Simulation summary

When lutetium monosulfide (Fm-3m) (at the lattice parameters of LaS) is calculated with DFT-PBE, the compression modulus is 16 GPa.
We ran DFT-PBEsol on AlGa3P4 (P-43m) and found that its compression modulus is 85 GPa.
We ran DFT-PBEsol on CaPb3Se4 (Pm-3m) and found that its compression modulus is 54 GPa.
When rock-salt BaSe (Fm-3m) is calculated with DFT-PBEsol, the compression modulus is 40 GPa. Measurements on BaSe (Fm-3m) find a bulk modulus of 41.5 GPa.
When Al₃PSb₂ (P3m1) is calculated with DFT-PBEsol, the compression modulus is 61 GPa.
We ran PET-OMAD-S (machine-learned potential) on HfCo₂Si₂ (I4/mmm) and found that its compression modulus is 189 GPa.
We ran DFT-PBEsol on Cu3Au-type ZrIr₃ and found that its compression modulus is 300 GPa.
When Nb₂Mo₃ (R-3m) is calculated with PET-OMat-S (machine-learned potential), the compression modulus is 221 GPa.
We ran DFT (r2SCAN) on AlB2-type ZrB2 (P6/mmm) and found that its compression modulus is 243 GPa. Experiment gives it a bulk modulus of 240.1 GPa (single crystal, 300 K, rectangular parallelepiped resonance).
When L12 AuCu₃ (at 4 GPa) is calculated with DFT-PBEsol, the compression modulus is 195 GPa. In the lab, AuCu3 (Pm-3m) at ambient pressure shows a bulk modulus of 152 GPa.
We ran PET-OMAD-S (machine-learned potential) on L21 NbRu₂Al and found that its compression modulus is 230 GPa.
When rock-salt strontia is calculated with PBE+D3(BJ), the compression modulus is 90 GPa. In experiments on it, the bulk modulus is 91 GPa.
We ran DFT (r2SCAN) on HfTaC2 (P4/mmm) (1 + 1 superlattice) and found that its compression modulus is 291 GPa.
When SrAs2O6 (P-31m) is calculated with PET-OMAD-S (machine-learned potential), the compression modulus is 114 GPa.
When monoclinic zirconium oxide is calculated with PET-OMAD-S (machine-learned potential), the compression modulus is 157 GPa. As measured, it has a bulk modulus of 159 GPa (powder, 298 K, synchrotron X-ray diffraction under hydrostatic pressure).
When ordered Sc₀.₅In₀.₅N (R-3m) is calculated with PET-MAD-S 1.6 (machine-learned potential), the compression modulus is 194 GPa.